r2SCAN+rVV10 predicts that Li2PbSnTe3 in R-3m has a shear modulus of 23 GPa and a Young's modulus of 58 GPa.
r²SCAN predicts that KInOS in I212121 has a shear modulus of 15 GPa and a Young's modulus of 39 GPa.
r²SCAN gives the (101) surface of ZnSiN2 in I-42d (remark: may be polar) a surface energy of 2.87 J/m2.
r²SCAN predicts that RuAs4 in P-1 has a volume of 19.1 Å³/atom.
r²SCAN gives the (332) surface of Li4Be3B3 in Im-3m a work function of 2.56 eV.
DD-r2SCANH gives CoBO3 in R-3c an excess of the least direct gap over the band gap by DD-r2SCANH of 0.06 eV.
r²SCAN predicts that the (11-21) surface of Sc4Hf2Tc3Al3 in P-3m1 has a surface energy of 1.97 J/m2.
r²SCAN predicts that rock-salt PbTe has an electronic permittivity of 23.30. When PbTe (Fm-3m) is measured, the electronic permittivity is 32.8.
strained cells' stresses (r2SCAN) gives Au2InGaTe4 in I222 (temperature: 600, bands: hse06, carriers: holes, doping: 19) a longitudinal modulus, as AMSET was given it of 31 GPa.
DD-RSH-CAM with spin-orbit coupling gives chalcopyrite CuBSe2 in I-42d a calculated excess of the least direct gap over the band gap by DD-RSH-CAM of 0.00 eV.
r²SCAN predicts that Li6Ag3Sn in P4/mmm has a shear modulus of 14 GPa and a Young's modulus of 36 GPa.
r²SCAN predicts that Al3O3N in R-3m has a volume of 9.1 Å³/atom.
r²SCAN gives Cu4CdZnO8 in I-4 a density of 6.56 g/cm³, an energy above competing phases of 44 meV/atom and a cohesive energy of 3.77 eV/atom.
HSE gives AgGaTe2 in Pna21 a volume of 30.9 Å³/atom. In the lab, AgGaTe2 (I-42d) shows a volume of 29.51 Å³/atom (diffraction).
r2SCAN+D4 gives HfBi in P4/nmm a volume of 26.7 Å³/atom.
r²SCAN predicts that tetragonal La4Ni3O10 has an energy of formation of -2.68 eV/atom.